At the PBE level, Al2Zn [P-3m1] ((0001) in-plane biaxial strain of -3%) shows a density of states within about 0.2 eV of the Fermi energy of 0.358 states/eV per atom, an average Fermi velocity of 12.44 10⁵ m/s, a strain energy of 18.37 meV/atom and an average in-plane stress (σxx + σyy)/2 (tensile > 0) of -5.593 GPa.
According to LDA, AlFe2Mn [R-3m] ((11-20) in-plane biaxial strain of +1%) has a strain along the (11-20) plane normal of -0.599 %.
According to PBE, a 2D slab of Sn2ZrS6 (under an in-plane biaxial strain of -0.5%) has an average nearest-neighbor distance of 2.578 Å, a thickness between the outermost atoms of 2.995 Å, a shortest Zr–neighbor distance in the first coordination shell of 2.572 Å and a longest Zr bond length in the first coordination shell of 2.624 Å.
At the r2SCAN level, Hf2SrBaO6 [P4/mmm] (sheared by +4.5% between the [110] and [001] axes) (remark: doubtful: the result may have an error that comes from the set-up or the analysis) shows an electron band mass of 0.48 m0.
According to r2SCAN, AlIn4BN6 [P3m1] has an electron band mass of 0.09 m0.
At the WC level, HfNbC2 [P4/mmm] shows a density of states within about 0.2 eV of the Fermi energy of 0.298 states/eV per atom and an average Fermi velocity of 7.073 10⁵ m/s.
At the r2SCAN level, Al3Y2BN6 [P3m1] shows a theoretical Eg (direct) of 2.015 eV.
At the SevenNet-l3i5+D3(BJ) (machine-learned potential) level, AlInCu2O4 [Imm2] (remark: without LO-TO splitting) shows a highest optical phonon frequency at Γ of 750 cm^-1.
According to PBEsol, TiSnO3 [Pm-3m] (same cell size and shape as SnZrO3) has a theoretical bandgap of 1.28 eV. As measured, unstrained TiSnO3 (R-3) has a band gap of 1.82 eV (powder, diffuse reflectance).
At the PBEsol level, PbAl2SnO6 [I-42m] shows a formation energy from the elements of -2.11 eV/atom.
At the PBEsol level, Sn4Co7 [P-6m2] (remark: doubtful: it includes the strain energy of another functional's geometry) shows a formation energy from the elements of 0.06 eV/atom.
According to PET-OMat-S (machine-learned potential), NbTaHfN3 [P3m1] has a formation energy from the elements of -1.23 eV/atom.
At the r2SCAN level, Ta2Nb4AsP5 [Imm2] (+1% uniaxial strain along [001]) shows a strain energy of 0.990 meV/atom and a longitudinal stress in uniaxial tension (+) or compression (−) of 2.162 GPa.
At the r2SCAN level, CaCd2As2 [P-3m1] shows a theoretical Eg (direct) of 0.751 eV.
According to PBEsol, a 2D slab of GeSnS2Se2 has a unit-cell edge length a of 3.603 Å, a unit-cell edge length b of 6.243 Å, an average nearest-neighbor distance of 2.509 Å, a thickness between the outermost atoms of 3.188 Å, a shortest Ge–neighbor distance in the first coordination shell of 2.472 Å and a longest Ge bond length in the first coordination shell of 2.541 Å.
According to PBEsol, Cd2LaKO4 [P4/mmm] (ε_[100] = +1%, uniaxial) has a mean atomic volume of 16.1 Å³/atom.